Calculated properties

| Compound | observed | Theory | Volume [Å³ per atom] |
|---|---|---|---|
| FeB-type HfSi | volume = 16.97 Å³/atom (diffraction) | revPBE | 17 |